Calculated properties

tetragonal TaPtZn2 (space group #99); PET-OMat-S (machine-learned potential); lowest optical phonon at the zone centre (negative if imaginary) 94.32 cm⁻¹
tetragonal CaZrIr2 (space group #123); HSE06 hybrid DFT; energy of formation -0.73 eV/atom
tetragonal MoWPt8 (space group #83); MACE-MPA-0 (machine-learned potential); energy of formation -0.27 eV/atom
rhombohedral Hf3S3Se2Te (space group #146); rVV10; hole mass (harmonic mean over directions) 0.266 m_e; shear modulus (Hill average) 21.98 GPa; Young's modulus (Hill average) 54.41 GPa; elastic constant C11 114.4 GPa; elastic constant C12 23.97 GPa
tetragonal Sc2TiAlN (space group #123); MS2; density of states within about 0.2 eV of the Fermi level 0.674 states/eV per atom
monoclinic Y4HfZrN6 (space group #12); HSE06 hybrid DFT; density of states within about 0.4 eV of the Fermi level 0.161 states/eV per atom; shear modulus (Hill average) 153.6 GPa; Young's modulus (Hill average) 368.5 GPa; highest zone-centre vibration of the computed cell 583.1 cm⁻¹; energy of mixing from Y2HfN3 and Y2ZrN3 in the Immm structure -0.607 meV/atom; Poisson's ratio (Hill average) 0.200
trigonal Sr3Ag2Zn2P4 (space group #164); PET-OMat-S (machine-learned potential); bulk modulus 58 GPa
trigonal TiVTaS6 (space group #156), with the lattice vectors of TiSnTaS6; BEEF-vdW (remark: doubtful: it relaxed to a cell whose proportions differ from the given one's by over 8%); net moment 0.12 μB/atom
MoPt2-type VNi2, uniaxial [001] strain of +1%; DFT (PBEsol); volume 11.0 Å³/atom; vs experimental value: unstrained VNi2 (Immm): volume = 11.57 Å³/atom (diffraction)
RuAl7 (space group P2/m); optB88-vdW; volume 15.7 Å³/atom
trigonal TaNbCN (space group #164); rSCAN; density of states within about 0.2 eV of the Fermi level 0.489 states/eV per atom
monoclinic CuNbO3 (space group #12); DFT (PBEsol); lowest optical phonon at the zone centre (negative if imaginary) 35.94 cm⁻¹